Computed values

Formula & Symmetry & System & Method & Remark & Ionization potential (IP) [eV] & expt. \\
\hline
rocksalt KCl & - & (001) face, 15.6 Å thick film & r2SCAN & - & 6.55 & KCl (Fm-3m): ionisation energy 8.72 eV (photoelectric threshold) \\
B1 YN & - & (001) face, 4.9 Å thick film & WC & - & 2.69 & - \\
trigonal Ge$_4$Si$_3$C & P3m1, No. 156 & (11$\bar{2}$0) face, 3.7 Å thick film & LDA & - & 5.04 & - \\
rhombohedral Bi$_2$Te$_2$S & R3m, No. 160 & two-dimensional (2D) nanosheet, 1L nanosheet & HSE06@PBE & doubtful & 5.62 & - \\
orthorhombic ZnGeN$_2$ & Pna2$_1$, No. 33 & (100) face, 5.5 Å thick film & HSE06@PBE & - & 6.59 & - \\
hexagonal ZrS$_2$ & P6$_3$mc, No. 186 & two-dimensional (2D) nanosheet, 2-layer-thick film & PBE+D3(BJ) & - & 6.34 & ZrS2 (P-3m1): ionisation energy 6.9 eV (single crystal, (001) face, photoemission threshold) \\
zinc-blende GaP & F-43m & (110) surface, 15.4 Å film & PBE+D3 & - & 5.34 & ionisation energy 6.01 eV ((110) face) \\
trigonal CdSiNSb & P3m1, No. 156 & (11$\bar{2}$0) face, 7.8 Å thick film & PBE & - & 4.81 & - \\
orthorhombic GeS & - & two-dimensional (2D) nanosheet, 1L nanosheet & HSE06@PBE & - & 5.31 & GeS (orthorhombic layered, Pnma): ionisation energy 5.74 eV (XPS) \\
orthorhombic Al$_2$O$_3$ & Pbcn, No. 60 & (100) face, 3.5 Å thick film & HSE06 & - & 7.22 & - \\
ferruccite (NaBF$_4$) & - & (001) face, 13.7 Å thick film & r2SCAN & - & 9.77 & - \\
HfTiO4 & P2/c & (001) surface, 7.7 Å film & PBE & - & 6.08 & - \\
paraguanajuatite (Bi$_2$Se$_3$) & - & two-dimensional (2D) nanosheet, 2-layer-thick film & LDA & - & 5.91 & - \\
SnO2 & I4/m & (100) surface, 16.2 Å film & PBE+D3 & - & 7.47 & SnO2 (P42/mnm): ionisation energy 7.9 eV \\
trigonal Sc$_2$Ge$_2$S$_5$ & P$\bar{3}$m1, No. 164 & two-dimensional (2D) nanosheet, 1L nanosheet & HSE06 & - & 6.29 & - \\
Sb$_2$Se$_3$ & - & two-dimensional (2D) nanosheet & HSE06 & - & 5.66 & - \\